DFT results

With SevenNet-0 (machine-learned potential), we obtain for zinc-blende CGe in F-43m, cubic an elastic Debye temperature of 587.2 K. Calculations on NiRuSi4 in P4/mmm with optB88-vdW yield an energy of mixing from NiSi2 and RuSi2 in the Fm-3m structure of -55.95 meV/atom. Calculations on a NiRuSi2(100) slab in P2_1, monoclinic (9.1-Å-thick slab) with GGA-PBEsol yield a surface energy of 2.81 J/m². With GGA-PBEsol, we obtain for a CHfTi(010) slab in Cmmm, orthorhombic (11.5-Å-thick slab) a work function of 3.55 eV. Calculations on Si2CGe in Pmn21 with GGA-PBEsol yield an energy of formation of 0.16 eV per atom. Calculations on ordered Sb2S1.5Te1.5 in P2_1/m, monoclinic with PBE+D3(BJ) yield a hole mass (harmonic mean over directions) of 0.261 m_e. With DFT-LDA, we obtain for a Vac_O (q = 0) center (next to 3 Nb and 1 Zr) in ordered Hf0.5Zr0.5NbO4 in Pm, monoclinic (pure-element reservoirs, 24-atom supercell) (remark: doubtful: it includes the strain energy of another functional's geometry) a defect formation energy of 5.96 eV. Calculations on Co substituting for Li in NaLiTaNbO6 in R3 (1 in 4) with r²SCAN (remark: doubtful) yield a substitution energy of 3.58 eV. Calculations on Na2CoSnO4 in C2/m with GGA-PBE yield a theoretical band gap of 0.33 eV. Calculations on a Cu3Au-type MnPt3(111) slab (4.5-Å-thick slab) with r²SCAN yield a work function of 5.13 eV. With PET-OMat-S (machine-learned potential), we obtain for GeSi8Sn3 in P1, triclinic a volume of 24.0 Å³ per atom. Calculations on MgO in Fm-3m, cubic with GGA-PBE yield a volume of 9.6 Å³ per atom. When it is measured, the volume is 9.33 Å³/atom (diffraction). With GGA-PBEsol, we obtain for a neutral H interstitial in MgCd3O4 in P-43m (32-atom cell) a largest shift of a host atom of 0.435 Å. With GGA-PBEsol, we obtain for an ordered Hf0.5Zr0.5O2(010) slab in Pmmn, orthorhombic (7.2-Å-thick slab) an ionization potential of 5.88 eV. With WC, we obtain for a neutral Na vacancy (4-fold site) in Na3BN2 in P21/c (24-atom cell) a theoretical widest gap near the Fermi level of 1.863 eV and a theoretical gap between filled and empty levels of 0.000 eV. With GGA-PBE, we obtain for Sb substituting for S in a sheet of TiSSe (1 in 12) (remark: doubtful: it includes the strain energy of another functional's geometry) a substitution energy of 2.63 eV. With SevenNet-0 (machine-learned potential), we obtain for Hf2ZrSi3O12 in P1 a transverse speed of sound in a polycrystal of 2.454 km/s and an elastic Debye temperature of 321.2 K. Calculations on Ag2Co8CuIr in Pm, monoclinic with GGA-PBEsol yield an energy of formation of 0.21 eV per atom. Calculations on ordered Al1.25In0.75O3 in P1, triclinic with MACE-MPA-0+D3(BJ) (machine-learned potential) yield an energy of formation of -2.63 eV per atom. With PBE0@PBE, we obtain for the (10-10) surface of 2H-SiC in P63mc (13.3 Å film, hydrogen-capped) a theoretical smallest direct gap of 4.647 eV. As measured, bulk SiC (cubic, F-43m) has a smallest direct gap of 6.0 eV (300 K). With PBE+D3(BJ), we obtain for a Vac_Ta (q = 0) center in 2H-S2Ta (supercell size: 24 atoms, chemical potential limit: S-rich) a defect formation energy of 2.16 eV. With DFT-LDA, we obtain for a C5W6(110) slab in C2/m, monoclinic (8.7-Å-thick slab) a work function of 4.70 eV. With HSE, we obtain for a free-standing 2D crystal of ordered In0.5Ga0.5Se in P3m1, trigonal (4 monolayers) (remark: doubtful) an electron affinity of 4.63 eV. Calculations on a La2O6ScY(010) slab in Cm, monoclinic (3.7-Å-thick slab) with HSE yield an electron affinity of 1.09 eV.